According to r2SCAN+rVV10, Rb2InBiH in P21/m has an average volume per atom of 32.6 A^3/atom.
According to DFT (r2SCAN), ZrInFeSe3 in Cmcm, no. 63 has an average volume per atom of 23.7 A^3/atom.
According to DFT (r2SCAN), AuPtSc2 in P4/mmm, no. 123 has an average volume per atom of 18.5 A^3/atom.
At the DFT (r2SCAN) level, GaZn2Hf in P4/mmm, no. 123 shows an average volume per atom of 16.0 A^3/atom.
At the r2SCAN+U+rVV10 level, VK6Br8 in Fm-3m, no. 225 shows an average volume per atom of 35.7 A^3/atom.
According to DFT (r2SCAN), TiFeNaTe3 in P-1, no. 2 has an average volume per atom of 26.4 A^3/atom.
According to DFT (r2SCAN), LiSr2US5 in Cmc21 has an average volume per atom of 24.5 A^3/atom.
At the r2SCAN+rVV10 level, K2TeBr6 in P4/mnc shows an average volume per atom of 32.8 A^3/atom. Experiment gives K2TeBr6 (Fm-3m) a volume of 34.47 Å³/atom (diffraction).
At the r2SCAN+rVV10 level, RbPaBr5 in C2/c shows an average volume per atom of 36.5 A^3/atom.
According to r2SCAN+rVV10, CuH4P2O4 in Pbca, no. 61 has an average volume per atom of 10.3 A^3/atom. In the lab, it shows a volume of 10.83 Å³/atom (270 K, diffraction).
At the DFT (r2SCAN) level, Cu3RhSr in Cmcm, no. 63 shows an average volume per atom of 17.0 A^3/atom.
According to DFT (r2SCAN), Rb3AuF7 in P4/mbm has an average volume per atom of 18.3 A^3/atom.